Computed values

- NiCuAl (Cm): r2SCAN average DOS within approximately ±0.2 eV of the Fermi level 0.486 states/eV per atom
- LaFeCrO₄ (R3m): PET-OMat-S (machine-learned potential) Voigt–Reuss–Hill shear modulus 37.83 GPa, Young's modulus (Voigt–Reuss–Hill average) 103.3 GPa, C11 165.0 GPa, C12 115.2 GPa, C13 103.3 GPa, C33 177.5 GPa
- Al₃Ta₃N₈ (Pm): B3LYP theoretical E_g (direct) 3.970 eV
- ZrNbCN (P4/mmm): PET-MAD-S 1.6 (machine-learned potential) (remark: without LO-TO splitting) ω_max(Γ) 549 cm-1
- Ru₂CoNi₂Si₁₀ (R3m): r2SCAN average DOS within approximately ±0.4 eV of the Fermi level 0.314 states/eV per atom
- CdSnF6 (R-3), +3% biaxial strain in the (0001) plane: PBE theoretical band gap 3.86 eV
- WMoSi2C4 (P3m1), -1% biaxial strain in the (0001) plane: PBEsol perpendicular strain ε_⊥ along the (0001) normal 0.609 %
- W₄GaAlC₂ (P6̄m2), uniaxial [0001] strain of -0.5%: PBEsol ⟨ε_⊥⟩ 0.209 %
- germanium disulfide (GeS₂) (Ibam), -2.4% biaxial strain parallel to (001): r2SCAN+D3(BJ) hole effective mass (harmonic mean over directions) 1.601 mₑ, E_strain 2.552 meV per atom, avg. in-plane stress (+ = tension) -0.723 GPa
- Pb₂P₂S₇ (C2): HSE06@PBE theoretical E_g (direct) 2.758 eV
- Cd5HgS3Te3 (P3m1), +2% biaxial strain in the (11-20) plane, other dimensions held: Stillinger-Weber (force field) E_strain 8.202 meV per atom, avg. in-plane stress (+ = tension) 2.206 GPa
- KYBiTaO6 (P4mm): HSE06@PBE theoretical E_g (direct) 3.326 eV
- SnGe3Se4 (Cm): SevenNet-l3i5 (machine-learned potential) lowest Γ-point phonon frequency excluding acoustic modes (imaginary reported as negative) 47.22 cm-1
- AgIn₂ (C2/m): SCAN average DOS within approximately ±0.2 eV of the Fermi level 0.354 states/eV per atom, Fermi velocity averaged over the Fermi surface 11.63 10⁵ m/s
- CsTiICl₂ (P4/mmm): revPBE average DOS within approximately ±0.2 eV of the Fermi level 0.835 states/eV per atom, spin polarization around the Fermi energy 100 %, max. atomic spin moment m_s 1.824 μ_B
- silicon carbide (SiC) (P6̄m2), uniaxial [11̄00] strain of +2%: rev-vdW-DF2 (remark: without LO-TO splitting) ω_max(Γ) 973 cm-1; vs expt.: unstrained SiC (3-layer polytype, F-43m): highest zone-centre phonon = 795 cm⁻¹ (Raman)
- A15 Nb₃Pt, +1.5% biaxial strain parallel to (111): r2SCAN average DOS within approximately ±0.2 eV of the Fermi level 1.198 states/eV per atom, E_strain 6.521 meV per atom, avg. in-plane stress (+ = tension) 4.223 GPa
- MgMn₂F₈ (I422): PBE+U magnetic moment per atom 0.00 μB/atom
- CdMn₂Te₃ (P3m1), uniaxial [0001] strain of +1%: MACE-MPA-0 (machine-learned potential) E_strain 0.284 meV per atom, uniaxial stress (+ tensile, − compressive) 0.362 GPa
- InBi (F-43m): LDA volume per atom 36.8 Å^3/atom; vs expt.: InBi (P4/nmm): volume = 29.88 Å³/atom (diffraction)
- Ga3Al2As4Sb (R3m), +1.6% biaxial strain in the (0001) plane: HSE06 theoretical E_g (direct) 0.555 eV
- TiPt₃Si₄ (Pm): PBE volume per atom 15.5 Å^3/atom
- diamond cubic Si (Fd-3m): GW (G0W0@PBE) theoretical E_g (direct) 3.199 eV; vs expt.: smallest direct gap = 3.35 eV (crystalline silicon, E0' transition)
- CZTS (Cu₂ZnSnS₄) (I4̄), uniaxial [001] strain of +1.6%: PBE+D3(BJ) (remark: doubtful: the gap is so narrow that the bands may be crossed or inverted) theoretical band gap 0.07 eV
- Re₄S₃Se₃Te₂ (P3m1), constrained to the W₄S₃Se₃Te₂ lattice: rev-vdW-DF2 average DOS within approximately ±0.4 eV of the Fermi level 0.827 states/eV per atom, spin polarization around the Fermi energy 3.57 %, max. atomic spin moment m_s 0.272 μ_B
- CdZnSe₂ (P6₃mc): PBEsol hole effective mass (harmonic mean over directions) 0.186 mₑ
- TaReSe₃Te (P3m1), 6 GPa: PBE+D3(BJ) (remark: doubtful) max. atomic spin moment m_s 0.000 μ_B
- Co6Pd (C2/m): PBEsol average DOS within approximately ±0.2 eV of the Fermi level 1.053 states/eV per atom, spin polarization around the Fermi energy -73.72 %, max. atomic spin moment m_s 1.698 μ_B
- Li₃SrScTe₄ (P4̄3m): PBE hole effective mass (harmonic mean over directions) 0.804 mₑ, Voigt–Reuss–Hill shear modulus 6.70 GPa, Young's modulus (Voigt–Reuss–Hill average) 18.65 GPa, C11 40.24 GPa, C12 22.79 GPa
- Y₂TaNbO₈ (C2), uniaxial [001] strain of -0.75%: MACE-MPA-0 (machine-learned potential) volume per atom 12.7 Å^3/atom
- Cd₄HgTe₅ (Imm2), uniaxial [100] strain of +1%: LDA effective mass of electrons 0.03 mₑ
- MnFe₇B₄ (Cmm2): PBE magnetic moment per atom 1.01 μB/atom